{"formula": "rhombohedral BeCd2ZnSe4", "sg": "R3m, no. 160", "case": "same cell size and shape as BeCd2ZnS4", "xc": "r2SCAN meta-GGA", "mean clamped-ion dielectric constant": 6.336, "orientationally averaged refractive index in the long-wavelength limit": 2.517}
{"formula": "RbKTl2Cl4", "sg": "P2/m", "xc": "PET-MAD-S 1.6 (machine-learned potential)", "mean atomic volume [Å³ per atom]": 33.5}
{"formula": "cubic Ba2TiSnSe6", "sg": "Fm-3m, no. 225", "xc": "mBEEF", "mean atomic volume [Å³ per atom]": 28.2}
{"formula": "cubic barium yttrium oxide", "sg": "Fd-3m, no. 227", "xc": "HSE06 hybrid DFT", "computed band gap [eV]": 4.85}
{"formula": "tetragonal GaAl4P2As3", "sg": "I-4m2, no. 119", "case": "under uniaxial strain of +1.5% in the [110] direction, other dimensions fixed", "xc": "DFT (PBEsol)", "computed band gap [eV]": 1.34}
{"formula": "monoclinic diphosphorus trisulfide", "sg": "P21/c, no. 14", "case": "same cell size and shape as As2S3", "xc": "r2SCAN+D3(BJ)", "mean nearest-neighbor separation [angstrom]": 2.149, "average distance from the P site to its 3 nearest neighbors [angstrom]": 2.162}
{"formula": "MgMo2Se4", "sg": "Fd-3m", "xc": "r2SCAN meta-GGA", "remark": "not the ground state; doubtful: the cells may be in different spin or electronic states, so their differences needn't come from the stated change", "formation enthalpy [eV/atom]": -0.68}
{"formula": "cubic ordered Mg0.25Zn0.75Te", "sg": "P-43m, no. 215", "case": "under biaxial strain of +3% in the (110) plane", "xc": "r2SCAN meta-GGA", "computed band gap [eV]": 1.51, "lab value": "unstrained Mg0.25Zn0.75Te (alloy, F-43m): band gap = 2.4 eV (UV-vis-NIR transmittance)"}
{"formula": "rhombohedral GaSF", "sg": "R3m, no. 160", "case": "P = 8 GPa", "xc": "BEEF-vdW", "lowest zone-center optical phonon frequency (negative if imaginary) [cm-1]": 115.7}
{"formula": "Rh2Co4AlGa5", "sg": "I4/mmm", "xc": "SevenNet-l3i5 (machine-learned potential)", "remark": "without LO-TO splitting", "highest phonon wavenumber at q = 0 (without LO–TO splitting) [cm-1]": 318}
{"formula": "cubic ZnPd2Cu", "sg": "Fm-3m, no. 225", "case": "under biaxial strain of +1.6% in the (110) plane", "xc": "HSE06 hybrid DFT", "lowest zone-center optical phonon frequency (negative if imaginary) [cm-1]": 143.0}
{"formula": "Sc6CoNi3Zn2", "sg": "I4mm", "case": "+1.6% biaxial strain in the (001) plane", "xc": "r2SCAN+rVV10", "mean atomic volume [Å³ per atom]": 16.5}
{"formula": "hexagonal TaW2N3", "sg": "P63mc, no. 186", "xc": "HSE06 hybrid DFT", "computed band gap [eV]": 0.00}
{"formula": "Sc4In2YN7", "sg": "R3m", "xc": "r2SCAN meta-GGA", "computed band gap [eV]": 1.12}
{"formula": "Cs4HCl2Br", "sg": "P2/m", "xc": "DFT (PBEsol)", "bulk elastic modulus [GPa]": 13}
{"formula": "BiCuHfS4", "sg": "Imma", "xc": "GAM", "remark": "doubtful: it includes the strain energy of another functional's geometry", "formation enthalpy [eV/atom]": -0.57}
{"formula": "tetragonal Ba2TlSbO6", "sg": "I4/m, no. 87", "case": "P = 8 GPa", "xc": "HSE06 hybrid DFT", "lattice constant a [angstrom]": 5.799, "cell length c [angstrom]": 8.343, "theoretical density [g/cm³]": 8.249, "mean nearest-neighbor separation [angstrom]": 2.137, "minimum first-shell coordination distance d_min of O [angstrom]": 1.962, "distance from O to its farthest first-shell neighbor [angstrom]": 2.180}
{"formula": "orthorhombic LaYC4", "sg": "Cmmm, no. 65", "xc": "WC", "formation enthalpy [eV/atom]": -0.17}
{"formula": "tetragonal ordered PbSe0.25Te0.75", "sg": "P4/mmm, no. 123", "case": "under biaxial strain of -1.5% in the (110) plane", "xc": "HSE06 hybrid DFT", "mean atomic volume [Å³ per atom]": 32.4}
{"formula": "tetragonal Sr3ZnN2O", "sg": "P4/mmm, no. 123", "xc": "WC", "remark": "doubtful", "conduction-band effective mass [mₑ]": 0.55}
{"formula": "orthorhombic Ta2Nb2CN3", "sg": "Amm2, no. 38", "xc": "HISS", "density of electronic states g(E) within roughly 0.2 eV on either side of the Fermi level [states/eV per atom]": 0.357}
{"formula": "orthorhombic Te2Se", "sg": "Cmcm, no. 63", "xc": "r2SCAN+D3(BJ)", "mean atomic volume [Å³ per atom]": 31.3}
{"formula": "monoclinic ordered NbW0.5Mo0.5", "sg": "C2/m, no. 12", "xc": "HSE06 hybrid DFT", "mean atomic volume [Å³ per atom]": 16.5}
{"formula": "tetragonal ordered Sn0.5Ge0.5Te", "sg": "P4/mmm, no. 123", "xc": "MACE-MPA-0 (machine-learned potential)", "remark": "doubtful: the cell and its end members may not have kept one structure", "ΔE_mix vs. Fm-3m SnTe and Fm-3m GeTe [meV atom⁻¹]": 25.42}